Calculated properties

zinc-blende aluminum arsenide by LAK => bulk modulus 73 GPa [lab value: bulk modulus = 78 GPa (cubic)]
Ca4LaO(BO3)3 (Cm) by B3LYP => bulk modulus 96 GPa
3C-silicon carbide (F-43m, cubic) by vdW-DF3-opt2 => bulk modulus 216 GPa [lab value: bulk modulus = 224 GPa (β (cubic))]
wolframite-type MgWO4 (P2/c) by PBE+U, under hydrostatic pressure => bulk modulus 133 GPa [lab value: bulk modulus = 160 GPa (wolframite, powder, high-pressure x-ray diffraction)]
β-sulfate of potash by RPBE => bulk modulus 17 GPa
hexagonal magnesium diboride by r2SCAN+D4 => bulk modulus 156 GPa [lab value: bulk modulus = 151 GPa (X-ray powder diffraction in diamond anvil cell)]
orthorhombic perovskite samarium scandate by r2SCANh => bulk modulus 181 GPa
ceria (cerium(IV) oxide) (Fm-3m, cubic) by BLYP => bulk modulus 161 GPa [lab value: bulk modulus = 230 GPa (cerianite, powder, isothermal, K' assumed 4, diamond anvil cell XRD)]
praseodymium aluminate (PrAlO₃) (R-3c, rhombohedral) by PBE0 => bulk modulus 205 GPa
orthorhombic potassium cyanide (Pmmn, orthorhombic) by r2SCAN0 => bulk modulus 18 GPa [lab value: KCN (NaCl type, Fm-3m): bulk modulus = 14.3 GPa]
alpha-quartz-type gallium orthoarsenate (P3₁21, trigonal) by revTPSS => bulk modulus 29 GPa
alpha-calcium by HSE06 => bulk modulus 17 GPa [lab value: bulk modulus = 17.2 GPa (fcc, 298 K, annealed)]